Calculated properties

Compound & Symmetry & Case & Functional & Remark & Result & measured \\
\hline
argutite (germanium oxide) & - & +1.5% axial strain along [001] at fixed cross-section & GW (G0W0@PBEsol) & - & theoretical smallest direct gap 3.301 eV & unstrained GeO2 (rutile, P42/mnm): band gap = 4.68 eV \\
ordered Al$_{0.5}$In$_{0.5}$ & P4/mmm & uniaxially strained by +1.5% along [001] & PET-OMat-S (machine-learned potential) & doubtful: it relaxed to a cell whose proportions differ from the given one's by over 8%; without LO-TO splitting & top optical phonon 168 cm-1 & - \\
NaSmS$_{2}$ & P4/mmm & (001)-plane biaxial strain: -2.4% & PBE & - & volume 22.4 Å³/atom & - \\
Ni$_{3}$CoN & R3m & - & PBE & - & lattice constant a 5.350 Å; lattice constant c 6.447 Å; density 7.764 g/cm³; mean distance to the nearest neighbour 1.740 Å & - \\
nickel monosilicide & P2$_{1}$3 & using the IrSi cell parameters & SevenNet-l3i5 (machine-learned potential) & without LO-TO splitting & top optical phonon 389 cm-1 & NiSi (Pnma): highest zone-centre phonon = 398 cm⁻¹ (film, Raman scattering at room temperature) \\
HfZrSSe3 & P3m1 & +1.5% biaxial strain in the (0001) plane & PET-OMAD-S+D3(BJ) (machine-learned potential) & - & volume 22.4 Å³/atom & - \\
Cu$_{2}$GaAlO$_{4}$ & P$\bar{3}$m1 & - & HSE06+D3(BJ) & - & theoretical band gap 2.87 eV & CuAl0.5Ga0.5O2 (alloy, R-3m): band gap = 2.84 eV (optical absorption) \\
ZrTiN2 & R-3m & +1.6% biaxial strain in the (0001) plane & PBE & - & strain normal to the (0001) plane -1.237 % & - \\
PtCu$_{4}$Al$_{2}$ & R3m & uniaxially strained by +1.6% along [0001] & PET-OMAD-S (machine-learned potential) & - & volume 13.2 Å³/atom & - \\
Mg$_{2}$SbI & R3m & - & SevenNet-l3i5+D3(BJ) (machine-learned potential) & - & volume 33.3 Å³/atom & - \\
tetragonal hafnium dioxide & - & +2.4% axial strain along [001] at fixed cross-section & HSE06@PBE & - & theoretical smallest direct gap 6.532 eV & unstrained HfO2 (phase not stated): smallest direct gap = 5.9 eV \\
TmSm$_{2}$Co$_{2}$Al$_{9}$ & Immm & - & PBE & - & lattice constant a 4.307 Å; lattice constant b 9.697 Å; lattice constant c 12.21 Å & - \\
carbon dioxide & Fd$\bar{3}$m & - & PBEsol & - & density 2.321 g/cm³; mean distance to the nearest neighbour 1.367 Å; lattice constant a 6.316 Å; mean distance from the C site to its 4 nearest neighbours 1.367 Å & CO2 (dry ice, Pa-3): density = 1560 kg/m³ \\
platinum monosilicide & P6$_{3}$mc & - & PBEsol & - & energy of formation -0.36 eV/atom & PtSi (Pnma): formation enthalpy = -0.62 eV/atom (298.15 K) \\
MoGaAs & I4mm & +0.8% biaxial strain in the (110) plane & PBEsol & - & density of states within about 0.2 eV of the Fermi level 0.235 states/eV per atom; mean Fermi velocity 3.605 10⁵ m/s; energy relative to the unstrained cell 2.284 meV/atom; mean in-plane stress, positive in tension 2.970 GPa & - \\
antifluorite dilithium telluride & - & - & GW (G0W0@PBE) & - & theoretical smallest direct gap 4.546 eV & - \\
Si2GeSn & Cm & +1% uniaxial strain along [100] & GFN1-xTB (tight binding) & - & energy relative to the unstrained cell 0.558 meV/atom; uniaxial stress, positive in tension 0.630 GPa & - \\
Cu$_{3}$AsSe$_{4}$ & I$\bar{4}$2m & uniaxially strained by +0.75% along [001] & PBEsol & - & lattice constant a 5.523 Å; lattice constant c 11.06 Å; density 5.723 g/cm³; mean distance to the nearest neighbour 2.377 Å; shortest distance from Se to its first shell of neighbours 2.361 Å; longest distance from Se to its first shell of neighbours 2.473 Å & unstrained Cu3AsSe4 (I-42m): density = 5.61 g/cm³; unstrained Cu3AsSe4 (tetragonal, sphalerite-like, I-42m): a = 5.57, c = 10.957 Å \\
HfGeSi$_{2}$N$_{4}$O$_{2}$ & P1 & - & SevenNet-l3i5+D3(BJ) (machine-learned potential) & - & energy of formation -1.49 eV/atom & - \\
orthorhombic NiGe & Pnma & -1.6% biaxial strain in the (100) plane & PBEsol & doubtful & energy relative to the unstrained cell 4.666 meV/atom & - \\
rock-salt CsBr & Fm-3m & -1.5% biaxial strain in the (001) plane & PBE & - & energy relative to the unstrained cell 1.987 meV/atom; mean in-plane stress, positive in tension -0.439 GPa & - \\
ordered Ga$_{0.5}$Al$_{0.5}$P & P3m1 & - & GFN1-xTB (tight binding) & - & lowest optical phonon at the zone centre (negative if imaginary) 63.24 cm⁻¹ & - \\
Mg$_{4}$CdCuO$_{6}$ & P2/m & - & LDA & - & mean distance from the Cu site to its 6 nearest neighbours 2.207 Å & - \\
Zr$_{3}$Si$_{3}$N$_{8}$ & P$\bar{6}$ & using the Ti$_{3}$Si$_{3}$N$_{8}$ cell parameters & PBE & - & theoretical smallest direct gap 1.399 eV & - \\
Ba2TiPbO6 & P4/mmm & - & LDA & doubtful: it includes the strain energy of another functional's geometry & energy of formation -2.73 eV/atom & - \\
Si$_{5}$C$_{7}$ & Cm & (010)-plane biaxial strain: -0.5% & r2SCAN & - & longest distance from Si to its first shell of neighbours 2.771 Å; strain normal to the (010) plane 0.054 % & - \\
TiNbO4 & Cmmm & +3% shear strain between [001] and [010] & PBEsol & - & mean distance to the nearest neighbour 1.983 Å; shortest distance from Ti to its first shell of neighbours 1.971 Å; longest distance from Ti to its first shell of neighbours 1.990 Å & - \\
PdPtAl4 & R-3m & at 7.5 GPa & SCAN & - & density of states within about 0.2 eV of the Fermi level 0.371 states/eV per atom & - \\
HfRu$_{2}$IrO$_{8}$ & Pmmm & - & PBE & - & density of states within about 0.4 eV of the Fermi level 0.566 states/eV per atom & - \\
HgZnSn$_{2}$O$_{6}$ & R3 & (0001)-plane biaxial strain: +2.4%, cell clamped out of plane & PBE & - & mean electron mass 0.10 m_e & - \\
hafnium trisulphide & P2$_{1}$/m & - & LDA & - & volume 19.1 Å³/atom & - \\
ScBN2 & P4/mmm & - & PET-MAD-S 1.6 (machine-learned potential) & - & elastic constant C44 118.7 GPa; Poisson's ratio (Hill average) 0.235; longitudinal speed of sound in a polycrystal 10.29 km/s; transverse speed of sound in a polycrystal 6.058 km/s; elastic Debye temperature 948.1 K & - \\